DFT results

DFT (r2SCAN) run on Hg3Mg6Se4S2Te3 (space group No. 8) finished: calculated band gap = 0.77 eV
HISS run on VPt5Ni6 (space group Immm), (001) surface, 16.9 Å film finished: D(E) averaged from about 0.2 eV below to about 0.2 eV above EF = 0.680 states/eV per atom
DFT (PBEsol) run on Au2Ga5(001) surface (space group No. 15), 4.9-Å-thick slab (remark: doubtful) finished: D(E) averaged from about 0.2 eV below to about 0.2 eV above EF = 0.430 states/eV per atom
DFT (PBEsol) run on CsSnSbBr6 (space group No. 149) finished: calculated direct gap Eg,dir = 2.466 eV
hybrid DFT (HSE06) run on CsAuTe2Se(110) surface (space group No. 15), 11.6-Å-thick slab finished: calculated direct gap Eg,dir = 1.139 eV
BEEF-vdW run on Ca2MnI6 (space group No. 148), two-dimensional crystal, 1 layer thick finished: EA = 4.24 eV
HSE12s+SOC run on SrCa2Te3 (space group No. 164) finished: calculated direct gap Eg,dir = 3.141 eV, reciprocal of the direction-averaged inverse hole effective mass = 0.311 m_e
HISS run on wolframite-type MgMoO4(110) surface, 3.6-Å-thick slab finished: calculated band gap = 6.05 eV [lab value: bulk MgMoO4 (C2/m): band gap = 4.97 eV (single crystal, optical absorption edge)]
BLYP run on V8Ru (space group No. 139) (remark: doubtful: it includes the strain energy of another functional's geometry) finished: ΔEf = -0.13 eV atom⁻¹
rVV10 run on NbTeS (space group Cm) finished: mean atomic volume = 23.3 A^3/atom
hybrid DFT (HSE06) run on CuAl7 (space group No. 123), Cu_{Al}⁰ center (site 3 of 4), supercell of 32 atoms, under aluminum-rich conditions (remark: doubtful: it includes the strain energy of another functional's geometry) finished: energy of formation = 0.13 eV
DFT (r2SCAN) run on Sc2Pd3Al (space group No. 164), In_{Al} center, site fraction 1/8 finished: D(E) averaged from about 0.4 eV below to about 0.4 eV above EF = 0.526 states/eV per atom
WC run on Rh4PtAl5(110) surface (space group No. 123), 4.2-Å-thick slab finished: work function Φ = 4.79 eV
HISS+SOC run on Cd3S2Te (space group Fdd2), (010) surface, 12.8 Å film (remark: doubtful: it includes the strain energy of another functional's geometry) finished: surface energy per unit area = 0.32 J/m²
r²SCAN+SOC run on Pt4B (space group R-3m) (remark: doubtful: it includes the strain energy of another functional's geometry) finished: ΔEf = -0.14 eV atom⁻¹
DFT (r2SCAN) run on MgHg3ZnTe5 (space group R3m), (11-20) surface, 6.8 Å film finished: EA = 3.84 eV
DFT (PBEsol) run on Heusler TaCo2Al, Ru_{Co} center, site fraction 1/16 finished: ΔE_sub = -0.11 eV
HSEsol run on CaMgAgGa (space group F-43m), (110) surface, 9.8 Å film finished: calculated band gap = 0.00 eV
DFT (r2SCAN) run on Pd3AuTe8 (space group No. 12), Cu_{Au} center, site fraction 1/4 finished: ΔE_sub = 0.12 eV
HISS run on PdNiAuIn2(11-20) surface (space group No. 156), 4.4-Å-thick slab finished: work function Φ = 4.37 eV
r²SCAN+SOC run on ordered Ga0.2Al0.8P0.4As0.6(11-20) surface (space group No. 160), 4.0-Å-thick slab finished: EA = 3.63 eV
DFT (r2SCAN) run on CsCuO (space group No. 139) finished: mean atomic volume = 24.5 A^3/atom [lab value: CsCuO (Ama2): volume = 25.60 Å³/atom (diffraction)]
DFT (r2SCAN) run on Nb5Si3 (space group P63/mcm), As substituting for Si, 1 in 12 finished: ΔE_sub = -0.05 eV
r²SCAN+rVV10 run on Cs2WBr6(111) surface (space group No. 225), 12.2-Å-thick slab finished: D(E) averaged from about 0.2 eV below to about 0.2 eV above EF = 1.454 states/eV per atom